DFT results

* Ca7MgN [F-43m]: r²SCAN+rVV10 computed energy gap 0.00 eV
* sodium nitrite [P$\bar{4}$2$_1$m]: DD-r²SCANH computed energy gap 8.20 eV; vs experiment: NaNO2 (Imm2): optical gap 3.22 eV (77 K, optical absorption onset)
* SnTiV [P$\bar{3}$m1]: r2SCAN meta-GGA computed energy gap 0.00 eV
* BiLa$_3$Se$_3$ [P4/nmm]: HSE06 hybrid DFT computed energy gap 0.00 eV
* CuScSe$_3$Sr [Cmcm]: HSE06 hybrid DFT computed energy gap 1.52 eV
* Na2ICl3 [P63/mmc]: HSE06 hybrid DFT computed energy gap 2.38 eV
* chalcopyrite CuGaS2 [I-42d]: an optimally tuned hybrid with spin-orbit coupling computed energy gap 2.40 eV; vs experiment: band gap 2.43 eV (chalcopyrite)
* BLiO$_4$Zn$_2$ [I$\bar{4}$2m]: HSE06 hybrid DFT computed energy gap 4.81 eV
* AlNbCl8 [#63]: HSE06 hybrid DFT computed energy gap 3.25 eV
* thallium magnesium chloride [Pm$\bar{3}$m]: HSE06 hybrid DFT computed energy gap 5.33 eV
* YRh2O6 [P-31m]: r2SCAN meta-GGA computed energy gap 0.24 eV
* F$_8$HfNa$_2$Yb [I$\bar{4}$]: HSE06 hybrid DFT computed energy gap 2.55 eV